HISS gives the KGdS2 (11-20) surface (R-3m) (4.0 Å film) a calculated E_gap of 4.16 eV. In the lab, KGdS2 (R-3m) shows a band gap of 3.76 eV (doped, band edge in photoluminescence excitation).